Within DFT-r2SCAN, Fe4Ba2OS5 in No. 4 is found to have a bulk modulus of 28 GPa. Within DFT-r2SCAN, WH2 in No. 186 is found to have a bulk modulus of 238 GPa. Within DFT-r2SCAN, CuCo3O7 in P-1 is found to have a bulk modulus of 223 GPa. Within DFT-r2SCAN, AuLaSrTe3 in No. 62 is found to have a bulk modulus of 36 GPa. Ni2La2I in No. 5 was studied in DFT-r2SCAN, where its bulk modulus equals 51 GPa. MnTi2O4 in Pnnm was studied in DFT-r2SCAN, where its bulk modulus equals 176 GPa. Within r2SCAN+rVV10, NaSbTe2 in No. 227 is found to have a bulk modulus of 35 GPa. MgCu2GeO4 in No. 12 was studied in DFT-r2SCAN, where its bulk modulus equals 147 GPa. SrBa4O4 in No. 107 was studied in DFT-r2SCAN, where its bulk modulus equals 40 GPa. Within DFT-r2SCAN, CdZn3Sb8 in C2 is found to have a bulk modulus of 42 GPa. Within r2SCAN+U, Mn4CaO5 in No. 166 is found to have a bulk modulus of 151 GPa. paramontroseite VO2 was studied in DFT-r2SCAN, where its bulk modulus equals 88 GPa. As measured, VO2 (monoclinic M1, P21/c) has a bulk modulus of 194 GPa (single crystal, 300 K, single-crystal XRD equation of state). CsTaW6SbO26N in No. 146 was studied in r2SCAN+U, where its bulk modulus equals 114 GPa. Ga3Ir3NbTa2Li3 in No. 156 was studied in DFT-r2SCAN, where its bulk modulus equals 190 GPa. Within r2SCAN+rVV10, C12H9BNF5 in No. 1 is found to have a bulk modulus of 10 GPa. Within r2SCAN+rVV10, CdBa11Te4O24 in No. 88 is found to have a bulk modulus of 102 GPa. Within DFT-r2SCAN, LiMgCuGa in P63mc is found to have a bulk modulus of 57 GPa. Ni2HfCaSb2 in No. 115 was studied in DFT-r2SCAN, where its bulk modulus equals 99 GPa. Within DFT-r2SCAN, ZnTiN2 in P-4m2 is found to have a bulk modulus of 176 GPa. Within DFT-PBEsol, MgSc3N4 in Pm-3m is found to have a bulk modulus of 194 GPa. Ba16GeO17 in P21/m was studied in r2SCAN+rVV10, where its bulk modulus equals 68 GPa. InZnNS in No. 160 was studied in r2SCAN+rVV10, where its bulk modulus equals 109 GPa. LiSiB3 in R-3m was studied in DFT-r2SCAN, where its bulk modulus equals 108 GPa. PtTl2I6 in No. 14 was studied in r2SCAN+rVV10, where its bulk modulus equals 19 GPa. BiLi3Te in No. 139 was studied in r2SCAN+rVV10, where its bulk modulus equals 32 GPa. Within DFT-r2SCAN, MoTi2C2N in No. 166 is found to have a bulk modulus of 310 GPa. Within DFT-r2SCAN, MgNiF6 in R-3 is found to have a bulk modulus of 45 GPa. Within DFT-r2SCAN, Zn2Ac in No. 74 is found to have a bulk modulus of 45 GPa. Pd5BH4 in I4/m was studied in DFT-r2SCAN, where its bulk modulus equals 152 GPa. Ti2K2O5 in No. 12 was studied in DFT-r2SCAN, where its bulk modulus equals 69 GPa. Na4Pd2O in C2/c was studied in DFT-PBEsol, where its bulk modulus equals 54 GPa. Within r2SCAN+U, PtFeKO4 in No. 62 is found to have a bulk modulus of 58 GPa.